Calculated properties

Crystal & Space group & Case & Functional & Remark & Result & lab value \\
\hline
thortveitite-type indium pyrosilicate & - & $\mathrm{Mn_{In}}$ defect, 1 in 6 & HSE & - & ΔE$_{sub}$ -0.04 eV & - \\
Sn3Ge2Si2 & P1 & As substituting for Si (next to 3 Ge and 1 Si), 1 in 8 & GGA-PBEsol & doubtful & ΔE$_{sub}$ 0.23 eV & - \\
(100)-oriented zinc diphosphide surface & Pna2$_1$ & 18.4 Å film & HISS & - & ionization energy 5.65 eV & - \\
SnPdLu & P31m & neutral $\mathrm{V_{Pd}}$ defect (next to 3 Lu and 6 Sn), 27-atom cell, from the pure elements & SevenNet-0 (machine-learned potential) & doubtful: it relaxed to a cell whose proportions differ from the given one's by over 8% & energy of formation 1.64 eV & - \\
BSe & R3m & sheet, 2 layers & rev-vdW-DF2 & - & ionization energy 5.64 eV & - \\
(010)-oriented lithium metazirconate surface & Cmmm & 9.5 Å film & GGA-PBEsol & - & CBM depth below vacuum 2.33 eV & - \\
(100)-oriented IrLaMgGe$_2$ surface & I-4m2 & 6.2 Å film & r2SCAN+SOC & doubtful: it includes the strain energy of another functional's geometry & surface energy per unit area 1.39 J/m2 & - \\
RbYTl2Cl6 & R3 & - & HSE & - & calculated width of the largest electronic gap close to E$_F$ 5.316 eV; calculated gap between the highest occupied and lowest unoccupied levels 5.316 eV & - \\
CoTaTe$_2$ & P2$_1$/c & 2D slab, 2 layers & BEEF-vdW & - & vacuum work function 4.62 eV & - \\
In6AlSb7 & Imm2 & neutral Al-on-Sb antisite (site 4 of 4), 28-atom cell & r²SCAN & - & mean outward displacement of first-shell atoms from the defect site -0.119 Å; largest host-atom relaxation distance 0.188 Å & - \\
(100)-oriented MgBa$_2$As$_2$ surface & Cmc2$_1$ & 4.5 Å film & SCAN+rVV10 & - & calculated direct gap E$_g$,dir 1.217 eV & - \\
PdTa2S4Se2 & C2/m & - & MS1 & - & average DOS within approximately ±0.4 eV of the Fermi level 0.133 states/eV per atom & - \\
(001)-oriented Bi$_4$Pt$_2$Rh surface & C2/m & 6.1 Å film & HSE & doubtful: it includes the strain energy of another functional's geometry & surface energy per unit area 0.91 J/m2 & - \\
(11-20)-oriented Ga$_5$P$_2$Sb$_3$ surface & R3m & 4.1 Å film & HSE & - & calculated bandgap energy 1.98 eV & GaP0.40Sb0.60 (alloy, zinc blende, F-43m): band gap = 1.04 eV (film, 300 K, spectroscopic ellipsometry) \\
(001)-oriented SnV surface & I4/mmm & 14.8 Å film & BEEF-vdW & - & vacuum work function 4.51 eV & - \\
(001)-oriented Cu$_6$PdPt$_5$ surface & P2/m & 6.5 Å film & HSE & - & average DOS within approximately ±0.2 eV of the Fermi level 0.373 states/eV per atom & - \\